Simulation summary

RuRhAl2 (P4/mmm) by DFT-PBEsol -> E_form -0.89 eV per atom
Ti2SiGe (Cmmm) by DFT-PBEsol -> E_form -0.57 eV per atom
C5 Mo1 Si4 (P3m1, no. 156) by DFT (r2SCAN) -> E_form -0.10 eV per atom
Pb6 S3 Se1 Te2 (C2/m, no. 12) by DFT-PBE (remark: doubtful: it includes the strain energy of another functional's geometry) -> E_form -0.48 eV per atom
beta-Nb₂N by DFT-PBEsol -> E_form -1.07 eV per atom [observed: formation enthalpy = -255.6 kJ/mol (298.15 K, combustion bomb calorimetry)]
chalcopyrite MgSiN₂ by PET-OMat-S (machine-learned potential) -> E_form -1.20 eV per atom
Y3BiO4S2 (Amm2) by DFT-PBEsol -> E_form -2.64 eV per atom
ordered InSb₀.₂₅As₀.₇₅ (P4̄3m, no. 215) by PBE+D3(BJ) -> E_form -0.11 eV per atom
Pt6NiPdSi8 (Pm) by DFT (r2SCAN) (remark: doubtful: it includes the strain energy of another functional's geometry) -> E_form -0.64 eV per atom
Bi2Te3 (R-3m) by DFT-PBE (remark: doubtful: it includes the strain energy of another functional's geometry) -> E_form -0.22 eV per atom [observed: formation enthalpy = -77.4 kJ/mol (298 K)]
RhAuPb4 (I422) by PET-OMAD-S (machine-learned potential) -> E_form -0.05 eV per atom
ordered Ba₀.₅Sr₀.₅Ga₄ (C2/m, no. 12) by PBE+D3(BJ) (remark: doubtful: it includes the strain energy of another functional's geometry) -> E_form -0.46 eV per atom
Cd1 Hg2 Te5 Zn2 (Imm2, no. 44) by MACE-MPA-0 (machine-learned potential) -> E_form -0.36 eV per atom
InGaAl6B4As12 (P1) by MACE-MPA-0 (machine-learned potential) -> E_form -0.10 eV per atom
Al2 Cl5 F1 (I4/mmm, no. 139) by SevenNet-l3i5 (machine-learned potential) -> E_form -1.60 eV per atom
Al1 As2 Ga3 P2 (Fmm2, no. 42) by DFT-PBE -> E_form -0.42 eV per atom
Ge1 Se1 Sn4 Te4 (R3m, no. 160) by DFT (r2SCAN) -> E_form -0.23 eV per atom
Si8 Ti1 V2 Zr1 (C222, no. 21) by DFT-PBE -> E_form -0.48 eV per atom
As1 Bi1 K2 S6 Sn1 (P3, no. 143) by DFT-PBEsol (remark: doubtful: it includes the strain energy of another functional's geometry) -> E_form -0.65 eV per atom
BaH2GeO4 (I-42d) by PBEsol+D3(BJ) (remark: doubtful: it includes the strain energy of another functional's geometry) -> E_form -1.94 eV per atom
Br4 I2 Na2 Pd1 (I4/mmm, no. 139) by DFT (LDA) -> E_form -1.00 eV per atom
MgCdZr2Ni4In2 (Amm2) by DFT-PBE (remark: doubtful: it includes the strain energy of another functional's geometry) -> E_form -0.25 eV per atom
Cd4 Cs1 P3 (R3̄m, no. 166) by DFT-PBEsol -> E_form -0.19 eV per atom
Bi1 Sb1 Se1 Te2 (C2/m, no. 12), sheet, 1 layer by PBE+D3(BJ) -> E_form -0.16 eV per atom
rutile VO2 (P42/mnm) by DFT (r2SCAN) (remark: doubtful: it includes the strain energy of another functional's geometry) -> E_form -2.62 eV per atom [observed: formation enthalpy = -713 kJ/mol, or -2.46 eV/atom (tetragonal)]
Al1 Ga1 O6 Sc2 (R3, no. 146) by MACE-MPA-0 (machine-learned potential) -> E_form -3.09 eV per atom
In3 Ni2 (P3̄m1, no. 164) by SevenNet-0 (machine-learned potential) -> E_form -0.16 eV per atom [observed: formation enthalpy = -103.6 kJ/mol (298.15 K, experimental value quoted from Schmid)]
Sn2GeSe6 (R-3), sheet, 1 layer by DFT (LDA) (remark: doubtful: it includes the strain energy of another functional's geometry) -> E_form -0.21 eV per atom
Ge2 Nb1 Se2 Ta3 (C2, no. 5) by DFT-PBE -> E_form -0.38 eV per atom
Cd1 Hg1 Se4 Zn2 (P4̄2m, no. 111) by DFT-PBEsol -> E_form -0.47 eV per atom
6H-CdI₂ (P3̄m1, no. 164), sheet, 1 layer by PBE+D3(BJ) -> E_form -0.81 eV per atom
Mo1 Te8 W2 Zr1 (Pm, no. 6) by optB88-vdW (remark: doubtful: it includes the strain energy of another functional's geometry) -> E_form -0.19 eV per atom